1. Mg2SiO4 in I-42d: HSE (remark: doubtful: it includes the strain energy of another functional's geometry) formation energy -2.93 eV per atom [experimental value: Mg2SiO4 (olivine, Pnma): formation enthalpy -508.2 kcal/mol (298 K)]
2. YScIn6 in P4/mmm: revTPSS formation energy -0.39 eV per atom
3. L12 Ni3In, +1.2% uniaxial strain parallel to [001]: HSE volume 13.0 Å³ per atom
4. SnTiSe2Te2 in P2/m: PBEsol+DMFT calculated band gap 0.00 eV
5. Li2SiS3 in Cmc21: GGA-PBEsol volume 19.2 Å³ per atom
6. InCu3O2 in R-3m, at 5 GPa: GGA-PBEsol lattice constant a 5.549 Å, density 6.526 g/cm³, mean distance to the nearest neighbour 1.912 Å, change in volume -6.995 %
7. A15 Nb3Sb: r²SCAN volume 18.4 Å³ per atom [experimental value: volume 18.24 Å³/atom (diffraction)]
8. FeRh3Al2 in P4/mmm, +1.5% uniaxial strain parallel to [100]: PBEsol+SOC net magnetic moment 0.69 μB per atom
9. SnGe7 in I-42m: HSE (remark: doubtful) calculated band gap 0.30 eV [experimental value: SnGe7 (alloy, Fd-3m): band gap 0.46 eV (film, 295 K, photoluminescence peak)]
10. Sr2AsBr in R-3m, +3.6% biaxial strain in the (0001) plane, other dimensions held: LDA calculated smallest direct gap 1.083 eV
11. Cd3Cu2ZnO6 in C2: MACE-MPA-0 (machine-learned potential) volume 17.5 Å³ per atom
12. Pb2BiI in R-3m: vdW-DF-cx (remark: doubtful: it includes the strain energy of another functional's geometry) formation energy -0.36 eV per atom
13. WPt2Cu in Pmmm: HSE (remark: without LO-TO splitting) highest zone-center phonon frequency 201 cm⁻¹
14. ordered In0.5Ga0.5N in P-4m2, at 15 GPa: PBEsol+D3(BJ) calculated smallest direct gap 0.648 eV [experimental value: In0.5Ga0.5N (alloy, wurtzite, P63mc): band gap 1.75 eV (film, 295 K, optical absorption)]
15. TaSiCSn in R3m: HSE (remark: without LO-TO splitting) highest zone-center phonon frequency 918 cm⁻¹
16. ordered Ge0.25Si0.75 in P-4m2, under biaxial strain of +1.5% in the (001) plane: r²SCAN lowest optical phonon at the zone centre (negative if imaginary) 135.2 cm⁻¹, mean lattice thermal conductivity at 300 K 81.16 W/(m K), lattice thermal conductivity across the c axis at 300 K 88.53 W/(m K), mean lattice thermal conductivity at 300 K with a single isotope of each element 91.22 W/(m K) [experimental value: Ge0.25Si0.75 (alloy, amorphous): thermal conductivity 0.76 W/(m K) (298 K, sputtered film, out-of-plane), thermal conductivity 0.76 W/(m K) (298 K, cross-plane, sputtered film)]
17. Rb2PdF2Cl2 in Pmm2: r²SCAN lowest optical phonon at the zone centre (negative if imaginary) 68.23 cm⁻¹, mean electronic relative permittivity 2.486, long-wavelength refractive index (mean over directions) 1.577
18. ThCr2Si2-type BaRu2As2 in I4/mmm: WC density of states within about 0.2 eV of the Fermi level 0.347 states/eV per atom
19. Ti3Ta2NbV3Ru3 in Cmm2: GGA-PBEsol elastic Debye temperature 412.1 K
20. WInO4 in Cmmm, under biaxial strain of +3% in the (001) plane: PET-MAD-S 1.6 (machine-learned potential) energy relative to the unstrained cell 24.96 meV/atom, mean in-plane stress, positive in tension 11.00 GPa
21. Sn2GeS3Se3 in P3m1: DD-r²SCANH calculated band gap 1.03 eV
22. Pt2Br5ClI2 in Cm: rVV10 formation energy -0.57 eV per atom
23. MgIn2GeO6 in R-3: r²SCAN volume 10.9 Å³ per atom
24. BaYAgSSe2 in Cmcm: r²SCAN formation energy -1.87 eV per atom